DFT results

ZrTiS3Se in Cm, No. 8 | HSE06+D3(BJ) | computed VBM–CBM gap 0.6 eV
C2Cl4N3As in Cmcm | r2SCAN+D3(BJ) (remark: doubtful) | directionally averaged hole effective mass (harmonic mean) 1.927 mₑ
tetra-auricupride (AuCu) | LDA | DOS within ~0.2 eV of E_F 0.307 states/eV per atom | mean magnitude of the group velocity on the Fermi surface 11.00 10⁵ m/s
CuAlS2 in P42/m | r2SCAN | Debye temperature from elastic wave velocities 198.4 K
TaVP2O10 in P4mm | PET-OMat-S (machine-learned potential) | cell volume per atom 12 Å^3/atom
In6AlPSb6 in Imm2 | HISS | computed minimum direct band gap 0.593 eV
ScPtAuCu in Pmmm, No. 47, +1.5% biaxial strain in the (001) plane | PBEsol | DOS within ~0.2 eV of E_F 0.574 states/eV per atom | mean magnitude of the group velocity on the Fermi surface 4.255 10⁵ m/s | E_strain 2.626 meV/atom | average in-plane stress (σ_xx + σ_yy)/2 (tensile > 0) 2.405 GPa
Cr5Al2CN2 in R-3m, No. 166 | PBEsol (remark: not the ground state) | DOS within ~0.2 eV of E_F 0.789 states/eV per atom | spin polarisation near the Fermi level 23.07 % | largest local spin magnetic moment μ_spin 1.929 μ_B
IrCo4Ni2 in R3m, -2% biaxial strain in the (0001) plane | r2SCAN | DOS within ~0.2 eV of E_F 0.896 states/eV per atom | spin polarisation near the Fermi level -56.38 % | largest local spin magnetic moment μ_spin 1.923 μ_B | E_strain 16.41 meV/atom | average in-plane stress (σ_xx + σ_yy)/2 (tensile > 0) -11.60 GPa
CaAgAs in P-6m2 | r2SCAN | E_f -0.8 eV/atom
Ga4Te2SeS in Pm, No. 6, +2% uniaxial strain along [010] | r2SCAN+D3(BJ) | cell volume per atom 27 Å^3/atom
Sr2SnBi2 in Immm, No. 71 | RPA@r2SCAN | E_f -0.7 eV/atom
C16H12S2 in P21, No. 4 | LDA (remark: doubtful: it includes the strain energy of another functional's geometry) | E_f 0.0 eV/atom
W2Si in P-31m, No. 162, -2% biaxial strain in the (0001) plane | r2SCAN | out-of-plane strain ε_⊥ for the (0001) orientation 3.112 %
Ca4PSe2Cl in I4/mmm, No. 139 | MACE-MPA-0 (machine-learned potential) | cell volume per atom 26 Å^3/atom
PdAu6Sn in I4/mmm, No. 139 | OFR2 | DOS within ~0.2 eV of E_F 0.260 states/eV per atom
CaIrRhO6 in P-31m | HSE06 | computed VBM–CBM gap 0.0 eV
Ga5N3PAs in Imm2, No. 44 | r2SCAN | E_f -0.4 eV/atom
FeB-type HfSi | PET-OMat-S (machine-learned potential) | cell volume per atom 17 Å^3/atom [observed: volume = 16.97 Å³/atom (diffraction)]
C8H6N2O2Te4 in P-1, No. 2, +1% biaxial strain in the (010) plane | v2-sregTM | computed VBM–CBM gap 0.0 eV
DyCuNiGe2 in I-4m2, No. 119, -4.5% uniaxial strain along [100], other dimensions held | PBEsol | DOS within ~0.2 eV of E_F 1.803 states/eV per atom | spin polarisation near the Fermi level -75.41 % | largest local spin magnetic moment μ_spin 4.668 μ_B | E_strain 19.47 meV/atom | stress along the uniaxial loading direction (positive for tension) -8.647 GPa
In2PAs in P4/mmm, No. 123 | r2SCAN | E_f -0.1 eV/atom
Sn2Mg2SSe3 in P3m1, No. 156 | HSE06 | computed VBM–CBM gap 1.4 eV
V4Mo3Cu in P4/mmm, No. 123 | PET-OMat-S (machine-learned potential) | Voigt–Reuss–Hill shear modulus 51.06 GPa | Hill Young's modulus E_H 140.8 GPa | C11 311.3 GPa | C12 147.6 GPa | C13 136.0 GPa | C33 285.0 GPa
Ga2Si4O11 in P-1, No. 2 | HSE06+D3 | computed minimum direct band gap 5.623 eV
TaIr2 in Fd-3m, No. 227 | BLYP (remark: doubtful: it includes the strain energy of another functional's geometry) | E_f -0.2 eV/atom
TiNbMo6 in P4/mmm, +4.5% shear strain between [110] and [001] | LDA | DOS within ~0.2 eV of E_F 0.611 states/eV per atom
CrPtPdNi in P2/m, No. 10, -0.8% biaxial strain in the (010) plane | SevenNet-l3i5 (machine-learned potential) | cell volume per atom 13 Å^3/atom
NbW2Al5 in P4/mmm, No. 123 | optB88-vdW | cell volume per atom 16 Å^3/atom
PbZrP2O8 in C2/m, No. 12, on the lattice of BaZrP2O8 | rSCAN (remark: doubtful) | conduction-band effective mass 1.32 mₑ
Fe6IrSi in R-3m, on the lattice of Fe6IrGa | r2SCAN | computed VBM–CBM gap 0.0 eV
C13H10N4Te5 in C2, -1.5% biaxial strain in the (010) plane | HSE06+D3 | computed minimum direct band gap 2.060 eV